| crystal | symmetry | system | theory | remark | result | experimental value |
|---|---|---|---|---|---|---|
| orthorhombic WNbSiGe | Pmm2 | - | PET-OMAD-S (machine-learned potential) | - | G_Hill 59.97 GPa; Hill-averaged Young's modulus 161.5 GPa; ν (Hill average) 0.346; longitudinal wave velocity of the polycrystalline aggregate 5.061 km/s; transverse acoustic velocity vT in polycrystalline form 2.454 km/s; ΘD (elastic) 327.6 K | - |
| cubic barium titanate | Pm-3m | biaxially strained by +1.5% in the (110) plane | GW (G₀W₀@PBE) | - | calculated lowest direct bandgap 2.956 eV | unstrained BaTiO3 (Pm-3m): band gap = 3.41 eV (thermal gap from high-temperature equilibrium conductivity (above 600 C), conductivity minimum vs PO2) |
| rhombohedral Fe4SnSi3 | R3 | - | revPBE | - | near-Fermi-level density of states (DOS, window half-width ≈ 0.2 eV) 0.827 states/eV per atom; spin polarization near the Fermi level -71.41 %; maximum atom-resolved spin moment 1.405 μ_B | - |
| RuCo3 | Pm-3m | - | MACE-MPA-0 (machine-learned potential) | - | bulk modulus B 207 GPa | - |
| orthorhombic MoPt2Si3 | Pmc2_1 | -0.75% [001] uniaxial strain | GGA-PBE | - | maximum first-shell bond length around silicon 2.723 Å; average lateral strain 0.194 % | - |
| LaCN2Cl | P21/m | +1.5% biaxial strain in the (001) plane | GGA-PBEsol | - | length of lattice vector a 5.388 Å; unit-cell parameter b 4.045 Å; c-axis length 7.374 Å; crystal density 4.509 g/cm³; average nearest-neighbor distance 1.852 Å; minimum first-shell distance around La 2.562 Å | LaCN2Cl (P21/m): a = 5.33, b = 4.03, c = 7.545 Å (single crystal, 293 K, single-crystal X-ray diffraction, on the paper's own axes) |
| monoclinic Co3Ni2Si10 | C2/m | +2.25% shear deformation between [100] and [010] | GFN1-xTB (tight binding) | - | strain energy 0.307 meV per atom; shearing stress 0.419 GPa | - |
| trigonal Hf2TiC3 | P-3m1 | biaxially strained by +0.75% in the (0001) plane | PET-OMAD-S (machine-learned potential) | - | strain energy 1.893 meV per atom; mean in-plane stress σ∥ (positive = tensile) 3.522 GPa | - |
| tetragonal Fe2CoNi5 | P4/mmm | - | GGA-PBEsol | - | near-Fermi-level density of states (DOS, window half-width ≈ 0.2 eV) 0.623 states/eV per atom; spin polarization near the Fermi level -53.24 %; maximum atom-resolved spin moment 2.798 μ_B | - |
| monoclinic W4Hf3Si5 | Cm | biaxially strained by +1.5% in the (001) plane, cell otherwise fixed | GGA-PBE | - | near-Fermi-level density of states (DOS, window half-width ≈ 0.4 eV) 0.516 states/eV per atom; strain energy 8.090 meV per atom; mean in-plane stress σ∥ (positive = tensile) 4.913 GPa | - |
| GaNbO2Se2 | Cmmm | - | CHGNet 0.3.0 (machine-learned potential) | - | bulk modulus B 83 GPa | - |
| rhombohedral Sc3In2N5 | R-3m | - | GGA-PBE | - | heat of formation -0.97 eV per atom | - |
| cubic ScInO3 | Pm-3m | - | MACE-MPA-0 (machine-learned potential) | without LO-TO splitting | maximum zone-center phonon frequency (no LO-TO splitting) 612 cm^-1 | - |
| 3R-niobium disulfide | - | - | LDA | - | mean atomic volume 18.0 A^3/atom | - |
| cubic ScPdSb | F-43m | same cell size and shape as ScNiSb | GGA-PBE | - | hole eff. mass (directional harmonic avg.) 0.332 m_e; G_Hill 60.87 GPa; Hill-averaged Young's modulus 163.6 GPa; elastic stiffness coefficient c11 240.4 GPa; elastic stiffness coefficient c12 141.6 GPa | - |
| orthorhombic SnSiO4 | Cmmm | biaxially strained by +0.5% in the (010) plane | GGA-PBEsol | - | min. optical phonon freq. at Γ (imag. as negative) 144.0 cm^-1 | - |
| monoclinic GaAlSb2 | Cm | - | GGA-PBEsol | - | hole eff. mass (directional harmonic avg.) 0.101 m_e | - |
| rhombohedral Li2TaNbO6 | R3 | - | r²SCAN | doubtful: it includes the strain energy of another functional's geometry | heat of formation -2.84 eV per atom | - |
| epsilon-iron monosilicide | - | biaxially strained by +1% in the (111) plane | GW (G₀W₀@PBE) | - | calculated lowest direct bandgap 0.295 eV | unstrained FeSi (cubic FeSi (B20), P213): smallest direct gap = 0.07 eV (single crystal, 7 K, spectroscopic ellipsometry) |
| orthorhombic LiC | Immm | biaxially strained by +1.2% in the (001) plane | GLLB-SC | - | calculated lowest direct bandgap 5.929 eV | - |
| Ga7AlAs6Sb2 | Pm | on the lattice of Ga7AlP6Sb2 | GGA-PBEsol | - | average nearest-neighbor distance 2.403 Å; average of the 4 shortest interatomic distances from the As site 2.399 Å | - |
| Mg7ZnO8 | P2/m | - | SevenNet-0 (machine-learned potential) | - | mean atomic volume 9.7 A^3/atom | - |
| trigonal WVSeTe3 | P3m1 | same cell size and shape as WMoSeTe3 | rev-vdW-DF2 | doubtful | near-Fermi-level density of states (DOS, window half-width ≈ 0.2 eV) 0.328 states/eV per atom; spin polarization near the Fermi level -38.43 % | - |
| rhombohedral CoNi4Si10 | R-3m | - | GGA-PBE | - | mean atomic volume 13.3 A^3/atom | - |
| BaTaO3 | Pm-3m | - | CHGNet 0.3.0 (machine-learned potential) | - | mean atomic volume 14.1 A^3/atom | - |
| InGaCl2Br2 | C2/m | - | LDA | - | mean atomic volume 24.8 A^3/atom | - |
| MgSnSTe | P4/mmm | at 2 GPa | TPSS | - | near-Fermi-level density of states (DOS, window half-width ≈ 0.2 eV) 0.087 states/eV per atom | - |
| orthorhombic LaYAl2O6 | Imm2 | - | GGA-PBE | - | effective mass of electrons 0.83 m_e | - |
| monoclinic GaAl2N3 | Cm | Cm ordered phase, 44% dissimilar pairs | PET-MAD-S 1.6 (machine-learned potential) | - | mean atomic volume 10.7 A^3/atom | - |
| rhombohedral TiGe | R-3m | - | GGA-PBEsol | - | near-Fermi-level density of states (DOS, window half-width ≈ 0.2 eV) 0.888 states/eV per atom | - |
| TlSe-type thallium monosulfide | - | pressurized to 4 GPa | HSEsol | - | calculated band gap Eg 0.61 eV | TlS (I4/mcm) at ambient pressure: band gap = 0.9 eV |
| HgFI | P-4m2 | - | PET-MAD-S 1.6+D3(BJ) (machine-learned potential) | - | heat of formation -1.01 eV per atom | - |